First-principles data

1. InI [Cmcm], +0.8% uniaxial strain along [010]: DFT-PBEsol effective mass of electrons 0.18 m0
2. C, 2D form, -1% in-plane uniaxial strain perpendicular to the shortest lattice vector: MACE-MPA-0 (machine-learned potential) lowest optical phonon frequency at Γ (imaginary shown as negative) 707.8 cm-1
3. 15R-ZnS [No. 160], [11-20] axis strained uniaxially by -1.2%: mBJ harmonic mean of the directional hole effective masses 0.672 m0 [experimental value: unstrained ZnS (wurtzite, P63mc): hole mass = 0.6 m_e]
4. hexagonal SnC [No. 186]: DFT-PBEsol mean atomic volume 15.9 Å³/atom
5. trigonal Bi6TeSe5 [No. 156], biaxially strained by +2% in the (0001) plane, cell otherwise fixed: PBE+D3(BJ) energy difference ΔE with respect to the unstrained lattice 7.654 meV per atom, half-trace of the in-plane stress tensor (compression negative) 1.991 GPa
6. hexagonal Li3N [No. 191]: DFT-r2SCAN (remark: doubtful) effective mass of electrons 0.36 m0
7. trigonal Ge2V2Te5 [No. 156]: DFT-PBEsol (remark: doubtful: it includes the strain energy of another functional's geometry) E_form -0.08 eV/atom
8. orthorhombic HfSn3O8 [No. 47], shear strain of +1.5% between the [100] and [001] directions: HSE06@PBE calculated energy band gap 3.04 eV
9. CrB-type ZrAl [No. 63]: DFT (LDA) (remark: doubtful: it includes the strain energy of another functional's geometry) E_form -0.46 eV/atom [experimental value: formation enthalpy = -106 kJ/mol (Knudsen effusion)]
10. rhombohedral KBiO3 [No. 167]: DFT-PBE crystallographic density Dx 6.369 g/cm3, mean nearest-neighbour distance 2.264 Å, lattice parameter along the a axis 6.056 Å, cell length c 14.59 Å, average nearest-neighbor distance at the 3-coordinate K site 2.712 Å
11. monoclinic AlB2N3 [No. 12], at a pressure of 2 GPa: r²SCAN+rVV10 mean atomic volume 9.8 Å³/atom
12. In6GeS [P-6m2], at 1 GPa: DFT-PBE electronic density of states near the Fermi level (within about 0.2 eV) 0.423 states/eV per atom
13. hexagonal GaP, [1-100] axis strained uniaxially by +0.5%: PW91 effective mass of electrons 0.18 m0 [experimental value: GaP (F-43m): electron mass = 0.254 m_e (n-type, cyclotron mass, B along [100], pulsed-field cyclotron resonance)]
14. VSe2, 2D form: AM05 spin polarisation of the electronic states near the Fermi level -9.28 %
15. Sn2Ge5Si5 [P1], +1.5% shear strain between [010] and [001]: PET-OMAD-S (machine-learned potential) energy difference ΔE with respect to the unstrained lattice 0.406 meV per atom, τ_shear 0.369 GPa
16. orthorhombic CaTaNb2O6 [No. 38], lattice parameters set to BaTaNb2O6 values: DFT (LDA) (remark: doubtful) electronic density of states near the Fermi level (within about 0.2 eV) 0.321 states/eV per atom
17. VTaNbC3 [P3m1]: MACE-MPA-0 (machine-learned potential) (remark: without LO-TO splitting) highest optical phonon frequency at Γ 638 cm-1
18. tetragonal K2SnBr6 [No. 128]: LAK mean atomic volume 32.8 Å³/atom
19. orthorhombic HfNbGe4 [No. 22]: PET-MAD-S 1.6 (machine-learned potential) mean atomic volume 16.8 Å³/atom
20. hexagonal TaFe6In6 [No. 191]: DFT-PBE lattice parameter along the a axis 5.259 Å, cell length c 9.157 Å
21. monoclinic SnSi5C6 [No. 8], -1.2% (001) biaxial strain: DFT-PBEsol harmonic mean of the directional hole effective masses 0.519 m0, energy difference ΔE with respect to the unstrained lattice 4.133 meV per atom, half-trace of the in-plane stress tensor (compression negative) -5.034 GPa
22. tetragonal ordered Na0.5Li0.5AuSe [No. 99]: PET-OMat-S (machine-learned potential) mean atomic volume 21.0 Å³/atom
23. In2PtBi2 [C2/c], +2.4% biaxial strain in the (001) plane: DFT-PBEsol (remark: doubtful) electronic density of states near the Fermi level (within about 0.2 eV) 0.536 states/eV per atom
24. MnSe [P63/mmc]: DFT-r2SCAN (remark: not the ground state; doubtful) electronic density of states near the Fermi level (within about 0.2 eV) 0.477 states/eV per atom, average Fermi velocity 4.811 10⁵ m/s